Calculated properties

We ran AM05 on AgHg2InSe2S2 (P1) (remark: doubtful: it includes the strain energy of another functional's geometry) and found that its formation energy from the elements is -0.3 eV/atom.
When Ge5NiRu4 (C2/m, #12) is calculated with r²SCAN, the cell volume per atom is 14 Å³ per atom.
When C6H4Br2O2S (Pc) (+1% biaxial strain in the (001) plane) is calculated with DD-r2SCANH, the theoretical band gap Eg is 5.6 eV.
We ran r2SCAN-L on MnOs6Al5 (Cmmm) (on the lattice of MnFe6Al5) and found that its mean density of states in a window of roughly ±0.4 eV centred on EF is 0.467 states/eV per atom, its spin polarization near the Fermi level is 3.75 % and its maximum local spin moment is 2.055 μ_B.
We ran N12 on GePb3Se4 (R-3m, #166) (remark: doubtful: it includes the strain energy of another functional's geometry) and found that its energy relative to the ordered Pm structure is -6.876 meV per atom.
When AlBGa2N4 (Pm, #6) is calculated with PBEsol (remark: without LO-TO splitting), the maximum zone-center phonon frequency (no LO-TO splitting) is 923 cm^-1.
When HgSc2Zr (P4/mmm, #123) is calculated with HSE06 (remark: doubtful: it includes the strain energy of another functional's geometry), the formation energy from the elements is -0.3 eV/atom.
When Au6SnBi (Pmm2) is calculated with PBEsol, the mass density is 15.90 g cm⁻³, the mean NN distance is 2.868 Å, the lattice parameter along the a axis is 4.557 Å, the b is 5.877 Å, the cell length c is 5.886 Å and the Sn-site bond length averaged over the 12 nearest neighbours is 3.104 Å.
When BiNb2S6 (C2/m, #12) is calculated with PBEsol (remark: without LO-TO splitting), the maximum zone-center phonon frequency (no LO-TO splitting) is 390 cm^-1.
When Al4Ba2Ga3Ge (P-4m2, #115) (+1.5% (001) biaxial strain) is calculated with PBEsol, the theoretical band gap Eg is 0.0 eV.
We ran r2SCAN+SOC on BaBi2Pd (Cmcm, #63) (remark: doubtful: it includes the strain energy of another functional's geometry) and found that its formation energy from the elements is -0.7 eV/atom.
When Xe (P6_3/mmc, #194) (under 3 GPa pressure) is calculated with rVV10, the cell volume per atom is 43 Å³ per atom.
We ran HSE06+D3(BJ) on Cl2HfI4Zr (C2, #5) (+1% (001) biaxial strain) and found that its theoretical minimum direct band gap is 0.741 eV.
We ran SG4 on BaCdLaSrTe4 (Imma, #74) (Imma configuration, 50% heteroatomic pairs) (remark: doubtful: the average over energy may be far from the value at the Fermi level itself, and can even change the other way) and found that its mean density of states in a window of roughly ±0.4 eV centred on EF is 0.472 states/eV per atom.
When CdGa2Te4 (P-42m, #111) is calculated with PBEsol, the onset of the high-absorption region (α ≥ 10/μm) is 1.732 eV, the R(589 nm) is 36.70 %, the refractive index at a wavelength of 589 nm is 3.850, the extinction coefficient κ (λ = 589 nm) is 0.898, the refractive index at a wavelength of 193 nm is 1.220 and the extinction coefficient κ (λ = 193 nm) is 2.238. In experiments on CdGa2Te4 (I-4), the refractive index is 3 (spectroscopic ellipsometry).
When BiSbTl2 (P-4m2, #115) is calculated with HSE06, the theoretical band gap Eg is 0.0 eV.
We ran PBEsol on Cr2HfN2V (Amm2, #38) and found that its mean density of states in a window of roughly ±0.2 eV centred on EF is 0.944 states/eV per atom, its spin polarization near the Fermi level is 6.48 % and its maximum local spin moment is 0.596 μ_B.
When As4In7N2P (Imm2, #44) (under 1.5 GPa pressure) is calculated with r²SCAN, the lattice parameter along the a axis is 4.068 Å, the b is 4.070 Å, the cell length c is 39.48 Å, the mass density is 5.908 g cm⁻³, the mean NN distance is 2.439 Å and the shortest bond length from As to its first coordination sphere is 2.579 Å.
We ran rVV10 on C8H16N2O8S2 (P-1) (at 4 GPa) (remark: without LO-TO splitting) and found that its maximum zone-center phonon frequency (no LO-TO splitting) is 3277 cm^-1.
When As2Mg4N (I4/mmm, #139) is calculated with TM, the cell volume per atom is 17 Å³ per atom.
When Al5B2N8Sc (P3m1, #156) is calculated with PBEsol, the me* is 0.83 m0.
We ran HSE06 on AgCu4Ni5Sn2 (Cm, #8) and found that its theoretical band gap Eg is 0.0 eV.
When CoFe3 (P2/m, #10) is calculated with rev-vdW-DF2, the cell volume per atom is 11 Å³ per atom.
We ran r²SCAN on CN3Zr4 (Cmmm, #65) and found that its cell volume per atom is 12 Å³ per atom.